Calculated properties

- BaMg2AgZn (space group I4mm): r²SCAN+D3(BJ)+SOC volume 25.6 Å³/atom
- Ca3LaPd2Zn4 (space group C2): DFT-PBEsol volume 21.4 Å³/atom
- LaNi2Ge (space group R-3m): DFT-PBEsol volume 17.5 Å³/atom
- YAl (space group Cmcm): DFT-PBEsol volume 23.9 Å³/atom
- Ca4Cl3FAt4 (space group I-42m): HSE06+D3 volume 30.8 Å³/atom
- ordered BeCdSe0.5Te1.5 (space group Amm2): DFT-HSE06 volume 26.8 Å³/atom
- TeBr3 (space group Cm), under 2 GPa: r²SCAN+D4 volume 30.7 Å³/atom
- RbBaP (space group P63/mmc): DFT-PBEsol volume 31.3 Å³/atom
- MgBeGe2As4 (space group I-4): DFT-PBEsol volume 22.0 Å³/atom
- VSi2 (space group Cmcm): DFT-HSE06 volume 12.8 Å³/atom [observed: VSi2 (P6422): volume 12.82 Å³/atom (diffraction)]
- LaZn2GaAl (space group Imm2): DFT-PBEsol volume 19.1 Å³/atom
- TiAl (space group P-6m2): SG4 volume 16.3 Å³/atom
- TaRuRhCu (space group Pmmm): AM05 volume 13.8 Å³/atom
- Ba2GaTaO6 (space group Fm-3m): r²SCAN+D3(BJ)-ATM volume 13.0 Å³/atom
- BTaO4 (space group F-43m): WC volume 18.4 Å³/atom [observed: BTaO4 (I41/amd): volume 8.82 Å³/atom (diffraction)]
- NiSbSe (space group Pmn21): DFT-PBEsol volume 19.0 Å³/atom [observed: NiSbSe (P213): volume 18.79 Å³/atom (diffraction)]
- ordered Mg0.5Zn0.5Se (space group P-4m2): SOGGA volume 24.0 Å³/atom
- HfZr2TiO8 (space group Cmm2): DFT-r2SCAN volume 12.1 Å³/atom
- TiNbNi2Zn2 (space group P-3m1): DFT-r2SCAN volume 13.4 Å³/atom
- MgGe2 (space group R-3m): DFT-PBEsol volume 20.7 Å³/atom
- ordered Sn0.4Si0.1Ge0.5 (space group Imm2), biaxially strained by -3% in the (010) plane: DFT (LDA) volume 25.7 Å³/atom
- reidite-type HfSiO4, biaxially strained by -1.2% in the (110) plane: DFT-r2SCAN volume 9.6 Å³/atom [observed: unstrained HfSiO4 (I41/amd): volume 10.73 Å³/atom (diffraction)]
- SrAu5 (space group F-43m): mBEEF volume 20.1 Å³/atom [observed: SrAu5 (P6/mmm): volume 21.10 Å³/atom (diffraction)]
- AgLi2LaP2 (space group P-3m1), +1.5% uniaxial strain along [0001]: DFT-HSE06 volume 18.3 Å³/atom
- TaPd2 (space group Immm), ε_[001] = -1.5%, uniaxial: DFT-r2SCAN volume 15.4 Å³/atom [observed: unstrained TaPd2 (Immm): volume 15.36 Å³/atom (diffraction)]
- Zn7S3Te4 (space group Imm2): DFT-r2SCAN volume 24.4 Å³/atom
- ZrNi6Al (space group P4/mmm), at 4 GPa: DFT-PBEsol volume 11.5 Å³/atom
- Co4ZrTaSi4 (space group Cmmm): r²SCAN+SOC volume 12.8 Å³/atom
- sphalerite ZnSe, ε_[110] = +0.5%, uniaxial: Stillinger-Weber (force field) volume 22.8 Å³/atom [observed: unstrained ZnSe (F-43m): volume 22.76 Å³/atom (diffraction)]
- orthorhombic BaSi2, biaxially strained by +0.8% in the (010) plane: DFT-r2SCAN volume 29.8 Å³/atom [observed: unstrained BaSi2 (Pnma): volume 29.03 Å³/atom (diffraction)]
- CdGa4P4Te (space group R3m): PET-OMat-S+D3(BJ) (machine-learned potential) volume 22.4 Å³/atom
- SrZrBi2O8 (space group C2/m): SevenNet-l3i5 (machine-learned potential) volume 15.0 Å³/atom